First-principles data

crystal & space group & method & volume per atom [Å^3/atom] & observed \\
\hline
hcp Mg & P63/mmc & EAM (force field) & 23 & volume 23.79 Å³/atom (diffraction) \\